DFT results

## K4ThSe4 (C2/m, no. 12)
HSE results
V/N: 37.4 Å3/atom

## C6H4F8N2O6 (P-1), -0.5% uniaxial strain along [100]
r2SCAN+D3(BJ) results
V/N: 10.5 Å3/atom
experimental value: unstrained C6H4F8N2O6 (P-1): volume 11.69 Å³/atom (293 K, diffraction)

## Na4Li4HfSnO8 (P-1, no. 2)
GGA-PBEsol results
V/N: 11.9 Å3/atom

## Mg4SSe2Te (C222, no. 21), P-4m2 ordering
HSE results
V/N: 26.9 Å3/atom